Simulation summary

PtAuO<sub>2</sub> (P2/m)
functional: r²SCAN
volume: 14.1 Å³ per atom

KNbO3 (Pm-3m), +1% uniaxial strain along [001], other dimensions held
functional: MACE-MPA-0 (machine-learned potential)
energy relative to the unstrained cell: 1.356 meV/atom
uniaxial stress, positive in tension: 3.189 GPa

Ca4Bi2O (I4/mmm), +1.5% uniaxial strain along [100]
functional: GGA-PBEsol
mean electron effective mass: 0.20 electron masses

C<sub>9</sub>H<sub>8</sub>INO<sub>2</sub>S (P-1), at 1.5 gigapascals
functional: HSE06+D3(BJ)
remark: without LO-TO splitting
highest zone-center phonon frequency: 3184 cm⁻¹

FeCoSn (P6<sub>3</sub>/mmc)
functional: WC
net magnetic moment: 1.00 μB per atom
observed: saturation moment per atom 0.98 μB (polycrystal, 5 K, SQUID magnetometry)

C<sub>6</sub>Al<sub>2</sub>Cl<sub>10</sub>N<sub>2</sub>S<sub>4</sub> (P-1), -2% axial strain in the [001] direction
functional: r²SCAN+D4
calculated band gap: 0.89 eV

Zr<sub>2</sub>VGe<sub>6</sub> (C222)
functional: GGA-PBEsol
calculated band gap: 0.00 eV

Hf<sub>2</sub>Al<sub>2</sub>C (R-3m)
functional: PET-MAD-S 1.6 (machine-learned potential)
remark: doubtful: the cell is unstable against strain in DFT
elastic constant C11: 213.9 GPa
elastic constant C12: 36.67 GPa
elastic constant C13: 39.74 GPa
elastic constant C33: 269.9 GPa
elastic constant C44: -128.3 GPa

Pb3HgTe4 (P4/mmm), at 8 GPa
functional: rMS-RPBEl
remark: doubtful
refractive index at 589 nm: 3.993

paratellurite (TeO<sub>2</sub>), under biaxial strain of +3% in the (001) plane
functional: DD-RSH-CAM
onset of strong absorption (10 per μm): 5.059 eV
reflectance at 589 nm: 13.30 %
refractive index at 589 nm: 2.148
extinction coefficient at 589 nm: 0.000
refractive index at 193 nm: 2.669
extinction coefficient at 193 nm: 1.250
observed: unstrained TeO2 (P41212): refractive index 2.26 (at 633 nm)

In<sub>7</sub>GaSe<sub>4</sub>S<sub>4</sub> (P3m1), biaxially strained by +3% in the (0001) plane, cell otherwise fixed
functional: evGW0@r²SCAN
calculated smallest direct gap: 1.129 eV

Co<sub>3</sub>AgRu<sub>3</sub> (I4mm)
functional: r²SCAN
remark: doubtful: it includes the strain energy of another functional's geometry
formation energy: 0.28 eV per atom